First-principles data

crystal & symmetry & system & theory & E$_{form}$ [eV atom⁻¹] & experiment \\
\hline
ordered KTe$_{0.5}$Se$_{1.5}$ & P2$_1$/c & - & r2SCAN+rVV10 & -0.8 & - \\
ordered MgTe$_{0.75}$S$_{0.25}$ & Pmm2 & - & r2SCAN & -1.2 & - \\
BaCrP$_2$O$_7$ & P$\bar{1}$ & - & r2SCAN+U & -2.7 & - \\
Au$_4$BiP$_{10}$ & R3m & - & r2SCAN & -0.1 & - \\
Ca$_3$MnZr$_4$(AsO$_4$)$_8$ & I$\bar{4}$2m & - & B3LYP & -2.2 & - \\
BaCd2Sb2 & P-3m1 & - & r2SCAN+rVV10 & -0.7 & - \\
TiNiSb & F-43m & - & r2SCAN+rVV10 & -0.6 & - \\
K$_2$Hf$_3$Se$_6$ & P$\bar{3}$1m & - & r2SCAN & -1.5 & - \\
VMo$_5$ & Cmmm & - & r2SCAN & -0.1 & - \\
Zr$_{16}$Ti$_{16}$NiGa$_8$C$_{24}$ & P$\bar{6}$m2 & treated as non-magnetic & r2SCAN & -0.9 & - \\
Zr2ZnIn3 & Cmmm & - & r2SCAN & -0.4 & - \\
Zn$_3$Sn$_4$VP$_{16}$O$_{48}$ & P2 & - & r2SCAN & -2.1 & - \\
Ho$_3$Pd$_8$Sb$_4$ & Fm$\bar{3}$m & - & r2SCAN & -0.9 & - \\
Ga$_{16}$Mo$_7$SeO$_{48}$ & Fmmm & - & r2SCANh & -1.9 & - \\
alpha-NbO$_2$ & I4$_1$/a & - & HSE06 & -2.6 & formation enthalpy -796.2 kJ/mol (298 K) \\
Ti$_{16}$BC$_{15}$ & Im$\bar{3}$m & treated as non-magnetic & r2SCAN & -0.9 & - \\
Ba8Pt7ZrTe8O48 & P312 & - & r2SCANh & -1.7 & - \\
La$_4$NiO$_8$ & Cmmm & - & r2SCAN+U & -3.1 & - \\
CsBiGeS$_4$ & P2$_1$/c & - & r2SCAN+rVV10 & -0.8 & - \\
YAgS2 & R3m & - & HSE06+D3 & -1.5 & - \\
Zr$_4$ZnGa$_{10}$Al & P4mm & - & PBEsol & -0.5 & - \\
Bi$_2$Si$_2$O$_7$ & P2$_1$/c & - & r2SCAN & -2.2 & - \\
Mg2Cr3SbS8 & R-3m & - & r2SCAN & -1.1 & - \\
HoZnIn & P6$_3$/mmc & - & r2SCAN & -0.5 & - \\
Er$_2$Sn$_2$O$_7$ pyrochlore & - & - & r2SCAN & -2.9 & - \\
NdZn3As3 & Ama2 & - & r2SCAN & -0.7 & - \\
Cs$_3$AlTe$_3$ & P2$_1$/c & - & r2SCAN+rVV10 & -1.2 & - \\
SrSn$_2$P$_2$ & R$\bar{3}$m & - & r2SCAN+rVV10 & -0.6 & - \\
TeSe$_2$ & P$\bar{3}$m1 & treated as non-magnetic & r2SCAN+D4 & 0.0 & - \\
LuNi & Pnma & - & r2SCAN+rVV10 & -0.5 & formation enthalpy -95 kJ/mol, or -0.49 eV per atom (give or take 0.023, by high-temperature direct synthesis calorimetry) \\
Ba$_2$PdO$_3$ & Immm & - & r2SCAN+rVV10 & -2.3 & - \\
Sr15MgGe16O48 & Cm & - & r2SCANh & -2.4 & - \\